First-principles data

When TaAgPtPd in I-4m2 is calculated with PBEsol, the C13 is 192.9 GPa, the C33 is 309.1 GPa, the C44 is 105.4 GPa, the orientationally averaged unscreened plasma frequency is 3.844 eV, the intraband plasma energy for polarisation parallel to the basal plane is 4.463 eV and the bare c-axis plasma frequency ωp,c is 2.119 eV.

When Ca2Zn2O2SeTe in P3m1 is calculated with PBEsol, the enthalpy of formation is -1.71 eV/atom.

When ordered Ba0.5Ca0.5HN in I41md is calculated with RPA@r2SCAN, the enthalpy of formation is -0.65 eV/atom.

When FeGa in Pm-3m is calculated with LDA (remark: without LO-TO splitting), the maximum zone-center phonon frequency (no LO-TO splitting) is 273 cm⁻¹.

We ran HSE06 on CaLaPt4 in F-43m and found that its density of states within about 0.2 eV of the Fermi energy is 0.659 states/eV per atom.

We ran r2SCAN on CdGePAs in R3m and found that its density is 4.920 g cm⁻³, its mean NN distance is 2.391 Å, its lattice constant a is 4.114 Å, its c is 20.10 Å and its average of the 4 shortest interatomic distances from the Ge site is 2.495 Å.

We ran WC on chalcopyrite CuInS2 ((100) plane strained biaxially by -1%) and found that its calculated electronic band gap is 0.00 eV. Measurements on unstrained CuInS2 (I-42d) find a band gap of 1.5 eV (optical absorption and thermoreflectance).

We ran HSE06 on SrAg5 in P6/mmm ((11-20) biaxial strain, ε∥ = +3%, ε⊥ = 0) and found that its minimum optical phonon frequency ω_min at the Γ point (imaginary modes negative) is 43.13 cm⁻¹.

We ran HSE06 on Fr2Na3I5 in C2/m (remark: doubtful) and found that its reciprocal of the direction-averaged inverse hole effective mass is 1.080 m_0.

We ran LDA on Na2MgHgF6 in R3 (-1% uniaxial strain along [1-100]) and found that its cell volume per atom is 12.6 Å3/atom.

We ran r2SCAN on NiAl4Ga in P4/mmm (lattice fixed to that of NiAl4Si) and found that its mean NN distance is 2.456 Å and its average of the 8 shortest interatomic distances from the Ga site is 2.605 Å.

When Sc2PdAu in P4/mmm is calculated with HSE06 (remark: without LO-TO splitting), the maximum zone-center phonon frequency (no LO-TO splitting) is 263 cm⁻¹.

We ran PBEsol on SnPbGe2 in Pmc21 (remark: without LO-TO splitting) and found that its maximum zone-center phonon frequency (no LO-TO splitting) is 220 cm⁻¹.

When Ga2AlN3 in P3m1 (at 20 GPa) is calculated with PET-MAD-S 1.6 (machine-learned potential), the cell volume per atom is 10.1 Å3/atom.

When V6PtAl in Pm-3 is calculated with HSE12s, the cell volume per atom is 13.3 Å3/atom.

When BaAuGe3 in I4mm is calculated with PBEsol, the cell volume per atom is 22.1 Å3/atom.

We ran PET-OMAD-S+D3(BJ) (machine-learned potential) on MgTe in R-3m (under uniaxial strain of -3% in the [11-20] direction) and found that its cell volume per atom is 29.6 Å3/atom. Experimentally, unstrained MgTe (P63mc) has a volume of 32.42 Å³/atom (diffraction).

We ran r2SCAN on RaSr2Se3 in P-3m1 (-1% biaxial strain in the (11-20) plane) (remark: without LO-TO splitting) and found that its maximum zone-center phonon frequency (no LO-TO splitting) is 180 cm⁻¹.

We ran LAK on Mn2SiMoC4 in P3m1 and found that its density of states within about 0.2 eV of the Fermi energy is 0.237 states/eV per atom, its near-EF spin polarization is 67.96 % and its maximum spin magnetic moment on a single atom is 3.107 μB.

We ran SevenNet-0 (machine-learned potential) on IrIn2 in I4/mcm and found that its G_VRH is 19.07 GPa, its polycrystalline Young's modulus (Hill) is 53.50 GPa, its C11 is 134.9 GPa, its C12 is 75.27 GPa, its C13 is 74.15 GPa and its C33 is 110.4 GPa.

We ran r2SCAN on Ag8CuNi in Cmmm ((001) plane strained biaxially by -3%) and found that its density of states within about 0.2 eV of the Fermi energy is 0.325 states/eV per atom and its ⟨σ∥⟩ (tension positive) is -4.388 GPa.

We ran PBEsol on ordered SrS0.25Se0.75 in R-3m and found that its enthalpy of formation is -2.11 eV/atom.

We ran SevenNet-0 (machine-learned potential) on TaMoPt6 in P-6m2 and found that its cell volume per atom is 15.8 Å3/atom.

When LiSrP in P-6m2 is calculated with r2SCAN, the average high-frequency dielectric constant is 7.069 and the directionally averaged long-wavelength refractive index is 2.659.

When Nb3Co2Cu in P-3m1 is calculated with r2SCAN, the cell volume per atom is 14.2 Å3/atom.

We ran HSE06+D3 on ordered Hf0.25Zr0.75Cl2 in R3m and found that its calculated electronic band gap is 1.43 eV.

When BeZn3S4 in P-43m is calculated with PBEsol, the minimum optical phonon frequency ω_min at the Γ point (imaginary modes negative) is 97.02 cm⁻¹, the average high-frequency dielectric constant is 5.888, the Tr(κL)/3 at 300 K is 18.78 W/m·K, the κl,avg (300 K, no isotope scattering) is 20.26 W/m·K, the directionally averaged long-wavelength refractive index is 2.426 and the birefringence (ne − no) is 0.000.

When Pt2RhCu5 in I4/mmm is calculated with r2SCAN+SOC, the density of states within about 0.2 eV of the Fermi energy is 0.799 states/eV per atom.

When Y6InBiO2 in Fm-3m is calculated with TPSS, the enthalpy of formation is -1.48 eV/atom.

When SrLa2AlO in P4/mmm is calculated with MACE-MPA-0 (machine-learned potential), the C44 is 39.91 GPa, the Voigt-Reuss-Hill Poisson ratio ν_VRH is 0.237, the vL (polycrystal) is 4.497 km/s, the shear sound speed (polycrystalline) is 2.639 km/s and the Debye temperature (elastic) is 295.1 K.

We ran DD-r2SCANH on LiF in Fm-3m ((110) plane strained biaxially by +0.8%) and found that its calculated minimum direct band gap is 15.39 eV. Experimentally, unstrained LiF (Fm-3m) has a band gap of 14.2 eV.

When AlB4N5 in R3m (10 GPa) is calculated with HSE06, the calculated electronic band gap is 4.15 eV.